[r2SCAN+rVV10] RbBeP (P21/m, no. 11): density = 2.72 g/cm³, cohesive energy = 3.30 eV/atom
[r2SCAN+U] Ni7O8 (P4332, no. 212): energy of formation = -1.11 eV/atom
[r2SCAN] Ra2LaPaO6 (P21/c, no. 14): net moment = 0.00 μB/atom
[PBE] ScAu2In (Fm-3m, no. 225): energy of formation = -0.63 eV/atom
[HSE06] Na2HfO3 (Immm): calculated least direct gap = 5.35 eV, density = 6.35 g/cm³, energy above competing phases = 71 meV/atom
[r2SCAN] RbNa2H3 (Immm, no. 71): shear modulus = 12.9 GPa, Young's modulus = 31 GPa
[rVV10] brucite Mg(OH)2 (P-3m1, no. 164): calculated least direct gap = 4.18 eV
[r2SCAN+rVV10] Cs2Au3P2H (R-3m, no. 166): calculated band gap = 1.48 eV
[r2SCAN+U] NaFeO2 (P3121): volume = 13.3 Å³/atom; vs lab value: NaFeO2 (Pna21): volume 13.60 Å³/atom (diffraction)
[HSE06] TlPaF6 (R-3m, no. 166): energy of formation = -3.48 eV/atom
[r2SCAN] LiAg2Se2 (P-3m1): volume = 20.9 Å³/atom
[r2SCAN] RbPaF6 (Fm-3m, no. 225): energy of formation = -3.83 eV/atom
[r2SCAN+rVV10] NaCaFe4P4 (P4/mmm): calculated band gap = 0.00 eV
[r2SCAN+rVV10] CsPdCl3 (Pm-3m, no. 221): energy of formation = -1.44 eV/atom
[r2SCAN+U] double perovskite Pr2CoRuO6: energy of formation = -2.54 eV/atom
[r2SCAN] Na3Au7Ga5 (C2, no. 5), no spin: energy of formation = -0.32 eV/atom